Calculated properties

When HfMoTiN₃ (space group #44) is calculated with PBE, the volume is 10.6 Å3/atom.
We ran rev-vdW-DF2 on SnGe₄STe₄ (space group #160) (+0.5% uniaxial strain along [11-20]) (remark: doubtful) and found that its orientationally averaged effective hole mass (harmonic average) is 0.190 m0.
When ordered MoSe₁.₂₅Te₀.₇₅ (space group #6) is calculated with rev-vdW-DF2, the orientationally averaged effective hole mass (harmonic average) is 1.403 m0.
We ran PBE on Ru₂CoAgAl₄ (space group #166) and found that its formation energy per atom is -0.48 eV/atom.
We ran PBEsol on CdZn₄S₄Se (space group #160) (-0.75% biaxial strain in the (0001) plane) and found that its cell parameter a is 3.857 angstrom, its unit-cell parameter c is 48.20 angstrom, its density is 4.661 g cm⁻³, its ⟨d_NN⟩ is 2.344 angstrom, its minimum distance from S to its nearest neighbors is 2.309 angstrom and its longest S bond length in the first coordination shell is 2.509 angstrom.
We ran GLLB-SC on K2SeBr6 (space group Fm-3m) (at 3 GPa) and found that its calculated direct band gap is 2.924 eV.
When a sheet of MoS2 is calculated with PBE, the ionization potential (IP) is 5.85 eV.
When BaPbZr₂O₆ (space group #25) (+3% biaxial strain in the (010) plane) is calculated with PBE, the cell parameter a is 4.331 angstrom, the lattice parameter b is 8.249 angstrom, the unit-cell parameter c is 4.375 angstrom, the density is 6.617 g cm⁻³, the ⟨d_NN⟩ is 2.183 angstrom and the minimum distance from Ba to its nearest neighbors is 2.869 angstrom.
We ran LDA on ZrTiO4 (space group P21212) (-1.5% biaxial strain in the (010) plane) and found that its calculated bandgap is 2.61 eV. Measurements on unstrained ZrTiO4 (alloy, Pbcn) find a band gap of 3.65 eV (diffuse reflectance at room temperature).
We ran r2SCAN on SnSiGe₂O₈ (space group #12) (C2/m order with 33% unlike pairs) and found that its orientationally averaged effective hole mass (harmonic average) is 1.390 m0 and its total-energy difference E − E(ordered P-1) is 28.23 meV atom⁻¹.
We ran PBE on α-PbF2 (space group Pnma) and found that its electron band mass is 0.88 m0.
We ran PET-OMat-S (machine-learned potential) on delta-WN (space group P-6m2) (+1% uniaxial strain along [1-100]) and found that its volume is 10.4 Å3/atom. As measured, unstrained WN (P-6m2) has a volume of 10.23 Å³/atom (diffraction).
We ran PBE+D3(BJ) on NbTe₂ (space group #205) and found that its formation energy per atom is -0.04 eV/atom.
When SrO (space group #225) (on the lattice of BaO) is calculated with PBE+D3, the elastic stiffness constant C44 is 49.99 GPa.
We ran PBEsol on Cd₄SeSTe₂ (space group #10) and found that its volume is 23.9 Å3/atom.
When In₃AlGa₂P₆ (space group #157) is calculated with PET-OMat-S (machine-learned potential), the lowest zone-centre optic mode frequency (negative when imaginary) is 64.18 1/cm.
We ran PBEsol on ordered Ge₀.₂₅Si₀.₇₅O₂ (space group #143) (+2.4% biaxial strain in the (0001) plane) and found that its volume is 17.0 Å3/atom.
When Cs2AgSbCl6 double perovskite (space group Fm-3m) (+3% biaxial strain in the (001) plane) is calculated with PET-OMat-S (machine-learned potential), the E_strained − E_unstrained is 4.056 meV atom⁻¹ and the avg. in-plane stress (+ = tension) is 0.651 GPa.
We ran PET-OMat-S (machine-learned potential) on CoPdSi (space group #216) and found that its v_L (polycrystal) is 5.622 km/s, its speed of sound (shear waves, polycrystal) is 2.713 km/s and its Debye characteristic temperature from elastic data is 377.6 K.
When Hf₂NbTaSi₄ (space group #47) (at 12 GPa) is calculated with r2SCAN, the volume is 15.4 Å3/atom.
We ran PET-MAD-S 1.6 (machine-learned potential) on NbVWS8 (space group Cm) (remark: without LO-TO splitting) and found that its ω_max(Γ) is 598 1/cm.
We ran PBE on SmCoGe (space group #62) and found that its formation energy per atom is -0.60 eV/atom.
When Pt₃SSe₅ (space group #156) is calculated with PBE+D3(BJ), the formation energy per atom is -0.38 eV/atom.
When B1 GaN (at 10 GPa) is calculated with SCAN, the enthalpy difference with respect to the P63/mmc structure is 113.8 meV atom⁻¹.